Simulation summary

compound; space group; case; theory; remark; result; expt.
Co2AlSi2; P-3m1; Mn substituting for Al, 1 in 6; HSE06; doubtful: it includes the strain energy of another functional's geometry; substitution energy 1.1 eV; -
AlN; Fm-3m; -; r2SCAN; -; volume 8 Å³ per atom; AlN (P63mc): volume 10.43 Å³/atom (diffraction)
La3Cu2BiO8; P4mm; -; LDA; -; largest spin moment on one atom 0.000 μB; -
BaCa(100) slab; P4/nmm; 11.7 Å film; PBEsol; -; work function 2.5 eV; -
Ag2Cr2O7; C2/m; Pb substituting for Ag, 1 in 6; PBEsol; -; "net spin moment of the cell 1 μB; largest spin moment on one atom 0.183 μB"; -
Fe3Al; Fm-3m; -; r2SCAN; -; lattice constant a 5.778 Å; a = 5.812 Å (cubic)
Zr2Sn(101) slab; I4/mcm; 4.4 Å film; PBEsol; -; density of states within about 0.2 eV of the Fermi level 1.322 states/eV per atom; -
Sr4Nb3SbO14; Cm; -; PBEsol0; doubtful: it includes the strain energy of another functional's geometry; energy of mixing from Sr2Nb2O7 and Sr2Sb2O7 in the Cmc21 structure -5.481 meV/atom; -